MgO2Pb in P4/nmm (-0.8% uniaxial deformation along [001]) was studied in DFT (PBEsol), where its mean transverse strain equals 0.035 %.
Ga2SeTe in R3m was studied in r²SCAN+rVV10, where its calculated band gap equals 0.62 eV. Measurements on GaTe0.5Se0.5 (alloy, monoclinic, C2/m) find a band gap of 1.8 eV (nanostructure, photoluminescence).
InAlN2 in P3m1 was studied in r2SCAN meta-GGA, where its elastic constant C13 equals 98.23 GPa, its elastic constant C33 equals 351.3 GPa, its elastic constant C44 equals 67.32 GPa, its Poisson's ratio (Hill average) equals 0.291, its Vickers hardness (empirical estimate) equals 12.37 GPa and its longitudinal speed of sound in a polycrystal equals 7.141 km/s.
Ba2HfO4 in I4/mmm (-3% uniaxial strain along [001], other dimensions held) was studied in DFT (PBE), where its calculated smallest direct gap equals 3.557 eV.
Within DFT (PBE), GaN2Y in P3m1 (remark: doubtful) is found to have a static dielectric constant of 15.1.
Within DFT (PBEsol), Zr3N4 in Fd-3m is found to have a shear modulus (Hill average) of 84.21 GPa, a Young's modulus (Hill average) of 223.7 GPa, an elastic constant C11 of 298.4 GPa, an elastic constant C44 of 104.3 GPa and a transverse speed of sound in a polycrystal of 3.799 km/s. Measurements on Zr3N4 (Pnma) find a Young's modulus of 171.5 GPa (film, mean of five paired hardness and modulus readings).
Within DFT (PBE), CsLiSO in P3m1 is found to have an electron effective mass of 0.66 electron masses.
Within PET-OMat-S (machine-learned potential), ZrTi2GeO8 in P2 is found to have a volume of 12.3 Å³ per atom.